DFT results

According to non-SCC DFTB (tight binding), tetragonal SiO₂ (silicon(IV) oxide) (I4₁/amd, tetragonal) (-2.4% uniaxial strain along [100], other dimensions held) (remark: without LO-TO splitting) has a highest zone-center phonon of 1241 cm-1. When unstrained SiO2 (rutile (stishovite), P42/mnm) is measured, the highest zone-centre phonon is 967 cm⁻¹ (Raman scattering).